{"formula": "magnesium germanium nitride", "sg": "P3m1, trigonal", "case": "-0.5% biaxial strain in the (0001) plane", "observed": "MgGeN2 (Pna21): band gap 4.28 eV (film, optical transmittance)", "xc": "GW (G₀W₀@PBE)", "computed smallest direct gap [eV]": 1.391}
{"formula": "In2Ga2SSe3", "sg": "P3m1, trigonal", "xc": "PBE+D3(BJ)", "computed smallest direct gap [eV]": 0.585}
{"formula": "Al4HfTiO10", "sg": "Amm2, orthorhombic", "case": "+1.2% biaxial strain in the (001) plane", "xc": "GGA-PBEsol", "computed smallest direct gap [eV]": 3.269}
{"formula": "GeSSe", "case": "sheet, -2% biaxial strain in its plane", "xc": "HSE06+D3(BJ)", "computed smallest direct gap [eV]": 1.382}